According to r2SCAN+rVV10 on rescaled PBEsol geometries, the (3 -1 1) face of nickel monoaluminide (NiAl) (space group Pm-3m, no. 221) (unreconstructed, vicinal to Al-ended (100), lowest-energy edge termination in PBEsol at midway chemical potentials, whose least coordinated atom is Al with 7 neighbours, with 1 fewer Al atom per period than the crystal and its terraces would have) (remark: not checked against measurements) has a work function of 4.36 eV. According to RPBE, Ir(111) with 25% of its top-layer atoms replaced by Ge (remark: the added element's arrangement is assumed) has a work function of 4.94 eV. When Pt2Si (I4/mmm) is measured, the work function is 5.17 eV (photoemission in ultrahigh vacuum). At the r2SCAN+rVV10//rev-vdW-DF2 level, a (101) slab of diplatinum silicide (Pt2Si) (space group I4/mmm, no. 139) (outer planes as cut: Pt/Si/Pt/Pt at depths of 0.0/0.8/1.7/3.3 Å, axes: 4.0 × 4.0 × 6.0 Å) (remark: not checked against measurements) shows a work function of 5.07 eV. According to rev-vdW-DF2, the (100) surface of Mo5Si3 (space group I4/mcm) (outer planes as cut: Si2/Mo2/Mo2/Si2 at depths of 0.0/0.6/1.0/1.6 Å, axes: 9.7 × 9.7 × 4.9 Å) (remark: not checked against measurements) has a work function of 4.74 eV. Measurements on TiN (Fm-3m) find a work function of 3.74 eV (approximate value). At the r2SCAN+rVV10 on rescaled PBEsol geometries level, a (331) slab of titanium mononitride (TiN) (space group Fm-3m, no. 225) (unreconstructed, vicinal to N-ended (111), second lowest-energy edge termination in PBEsol at midway chemical potentials, whose least coordinated atom is N with 2 neighbours, with 0.33 more N atoms per period than the crystal and its terraces would have) (remark: not checked against measurements; run without spin, though a magnetic state lies lower) shows a work function of 7.64 eV. Experimentally, Cu (Fm-3m) has a work function of 4.5 eV (approximate value). According to RPBE on rescaled PBEsol geometries, a (465) slab of copper (Cu) (space group Fm-3m, no. 225) (unreconstructed, vicinal to (111)) (remark: not checked against measurements) has a work function of 4.40 eV. According to rev-vdW-DF2, a (103) slab of niobium trialuminide (NbAl3) (space group I4/mmm, no. 139) (outer planes as cut: Al/Al/Al/Nb at depths of 0.0/0.6/1.2/1.7 Å, axes: 3.8 × 3.8 × 8.6 Å) (remark: not checked against measurements) has a work function of 3.97 eV. At the optB88-vdW//rev-vdW-DF2 level, a (011) slab of Rh2Si (space group Pnma, no. 62) (outer planes as cut: Rh2/Si2/Si2/Rh2 at depths of 0.0/0.1/1.1/1.3 Å, axes: 5.5 × 3.9 × 7.4 Å) (remark: not checked against measurements) shows a work function of 4.65 eV. At the r2SCAN+rVV10//rev-vdW-DF2 level, a (100) slab of trimolybdenum silicide (Mo3Si) (space group Pm-3n, no. 223) (outer planes as cut: Mo/Mo2Si/Mo/Mo2Si at depths of 0.0/1.2/2.4/3.7 Å) (remark: not checked against measurements) shows a work function of 4.05 eV. According to r2SCAN+rVV10//rev-vdW-DF2, a (211) slab of AlMo3 (space group Pm-3n, no. 223) (outer planes as cut: Mo2/Mo2/Al2Mo2/Mo2 at depths of 0.0/1.0/1.5/2.0 Å) (remark: not checked against measurements) has a work function of 3.82 eV. At the r2SCAN level, cleavage along a (111) plane doped with Se at Al sites in aluminum (Al) (space group Fm-3m, no. 225) (3.63 Se per nm² or 1 per 4 primitive cells of the plane, neutral cell, cut between atomic planes 2.30 Å apart, with Se on the relaxed surface after cleaving) shows a work function (of the face with Se) of 4.58 eV. At the RPBE//rev-vdW-DF2 level, a (111) slab of titanium monosilicide (TiSi) (space group Pnma, no. 62) (outer planes as cut: Si/Si/Ti/Si at depths of 0.0/0.3/1.0/1.1 Å, axes: 6.5 × 3.6 × 5.0 Å) (remark: not checked against measurements) shows a work function of 4.55 eV.